First-principles data

| compound | symmetry | theory | formation enthalpy [eV atom⁻¹] | experiment |
|---|---|---|---|---|
| ScPt7Si2 | I4/mmm | r²SCAN | -0.94 | - |
| Zr5NbC6 | C2/m | r²SCAN | -0.96 | - |
| In2AsP | P-4m2 | HSE | -0.34 | - |
| CsK2Au7 | Cmmm | r²SCAN | -0.30 | - |
| half-Heusler TaRhSn | - | r²SCAN | -0.52 | - |
| cubic HfTiRu2 | Fm-3m, No. 225 | r²SCAN | -0.82 | - |
| SiAs4Te7 | P-3m1 | vdW-DF-cx | 0.01 | - |
| orthorhombic magnesium tetraboride | Pnma, No. 62 | r²SCAN | -0.18 | formation enthalpy = -73.67 kJ/mol (calorimetry) |
| monoclinic BiAl(BO3)2 | C2, No. 5 | r²SCAN | -2.46 | - |
| tetragonal Fe3Co4Si | I4/mmm, No. 139 | r²SCAN | -0.30 | - |
| orthorhombic MgAlCrS4 | Imma, No. 74 | r²SCAN | -1.33 | - |
| tetragonal GdFe2B2 | I4/mmm, No. 139 | r²SCAN | -0.30 | - |
| gadolinium aluminate perovskite | Pnma, No. 62 | r²SCAN | -3.58 | formation enthalpy = -1785 kJ/mol (perovskite, 298 K) |
| orthorhombic NaScZrO4 | Pmc21, No. 26 | r²SCAN | -3.37 | - |
| orthorhombic Mo4O11 | Pmc21, No. 26 | r2SCAN+U | -1.93 | Mo4O11 (mP60, P21/c): formation enthalpy = -2834 kJ/mol (single crystal, 298.15 K, derived from peritectic phase equilibrium) |
| LaCrGe3 | P63/mmc | r²SCAN | -0.50 | - |
| Ba3Fe2O6 | I4/mmm | r2SCANh | -2.49 | - |
| tetragonal PrPd2P2 | I4/mmm, No. 139 | r²SCAN | -1.05 | - |
| orthorhombic Sc5Si2Te2 | Cmce, No. 64 | r²SCAN | -1.06 | - |
| quadruple perovskite YCu3Fe4O12 | Im-3, No. 204 | r²SCAN | -1.58 | - |
| Nb8Mn | C2/m | r²SCAN | 0.03 | - |
| tetragonal iron trigallide | P42/mnm, No. 136 | r²SCAN | -0.10 | formation enthalpy = -99.2 kJ/mol (powder, 298 K, direct synthesis calorimetry) |
| orthorhombic AgZnPS4 | Pna21, No. 33 | HSE | -0.47 | - |
| In2Ti5N3 | R-3m | r²SCAN | -1.35 | - |